Computed values

Sc₂Ir₅GeB₂ (space group P4/mbm) | r2SCAN, with faces that a learned potential relaxed and DFT didn't | 5 nm particle formation energy from slabs optimized with a machine learning potential rather than DFT: -0.586 eV atom⁻¹
Li₃Mg₂SbTe₂ (space group P6₃mc), H in an interstitial position | r2SCAN, against HSE06's band edges | depth of the defect's deepest level from the nearer band edge: 1.09 eV | donor ionization energy: 1.40 eV | acceptor charge transition level referenced to the VBM: 1.09 eV
K₄OBr₂ (space group I4/mmm) | r2SCAN | formation energy per atom: -1.64 eV atom⁻¹
Ca₂AsI (space group R3̄m) | r2SCAN+rVV10 | atomic volume: 30.4 Å³ per atom; vs expt.: volume 31.10 Å³/atom (diffraction)
SrNd4S5F4 (space group P4/nmm) | r2SCAN | theoretical density: 5.53 g/cc | decomposition energy ΔEd (compound minus competing phases): 43 meV atom⁻¹
SrGdPt₂ (space group Pmmn) | r2SCAN | atomic volume: 24.6 Å³ per atom
Ti₃Mo₂Ga₃ (space group P6₃/mcm) | two-component LDA | bulk positron lifetime: 170 ps
BaCuAs (space group P63/mmc), (10-12) surface | r2SCAN+rVV10 | ionisation energy: 2.90 eV
marshite (CuI) | r2SCAN+rVV10 | theoretical density: 5.91 g/cc | decomposition energy ΔEd (compound minus competing phases): 26 meV atom⁻¹ | cohesive energy (E_coh): 2.96 eV atom⁻¹; vs expt.: density 5.6 g/cm³, cohesive energy 123 kcal/mol (four-coordinate structure)
TbNiAl₄ (space group Cmcm) | r2SCAN (remark: 4f moments left out) | net magnetization: 0.00 μB per atom
MgPt₃B (space group P4mm) | r2SCAN | theoretical density: 13.97 g/cc | cohesive energy (E_coh): 5.50 eV atom⁻¹ | density of states at the Fermi level: 0.319 per eV per atom
KB₄O₆Br (space group P3) | r2SCAN | calculated minimum direct band gap: 3.83 eV
Cu₂Al₄Te₇ (space group C2) | r2SCAN | atomic volume: 29.3 Å³ per atom
Ca₃GaN₃ (space group P6₃/m) | HSE06 | calculated band gap: 1.86 eV
NbRh₃ (space group P6₃/mmc), (101̄1) face | PBE | specific surface energy: 2.56 J/m^2
ErLuCl₆ (space group R3̄) | r2SCAN | formation energy per atom: -2.57 eV atom⁻¹
KLuSnO₄ (space group Pnma) | r2SCAN | theoretical density: 6.83 g/cc | decomposition energy ΔEd (compound minus competing phases): 13 meV atom⁻¹ | cohesive energy (E_coh): 5.39 eV atom⁻¹
GeO₂ doped to 10^18.5 cm⁻³ with aluminum and grown at 900 °C in 10^0 bar of hydrogen with the anion chemical potential a fraction 1 of the way from the anion-poor to the anion-rich limit | VASP (PBEsol with hybrid band edges) (remark: hydrogen from H2 or its compound with the anion, whichever gives it the lower chemical potential) | EA − EV: 0.313 eV
LuAuIn (space group P6̄2m), (112̄1) face | r2SCAN+rVV10 | specific surface energy: 1.35 J/m^2
20-nm-thick silicon film containing 1×10²¹ arsenic atoms/cm³ on a wafer with 1×10¹⁷ gallium atoms/cm³ after heat treatment at 1250 °C for 0.05 seconds | Our DFT code (PBEsol) | junction shift due to drive-in: 8.11 nm | sheet rho: 253 Ω/sq | junction steepness: 0.650 nm/decade | surface concentration of electrically active dopant: 22.7 10¹⁹ cm⁻³
LaNdThAl₆ (space group P3̄m1), H in an interstitial position | r2SCAN (remark: 4f moments left out) | binding energy of a single interstitial H atom: -0.14 eV | volume occupied by a single inserted H atom: 3.7 Å3 | ΔM_tot of the cell on adding one H atom: 0.00 μ_B
B3 ZnO | r2SCAN | atomic volume: 11.8 Å³ per atom; vs expt.: ZnO (P63mc): volume 11.90 Å³/atom (293 K, diffraction)
Be3N2 (space group P63/mmc) | r2SCAN | formation energy per atom: -1.19 eV atom⁻¹; vs expt.: formation enthalpy -136.5 kcal/mol, or -1.184 eV/atom (β, hexagonal, 298 K)
ZrSeS (space group C2/m), (100) surface | r2SCAN+rVV10 | ionisation energy: 6.53 eV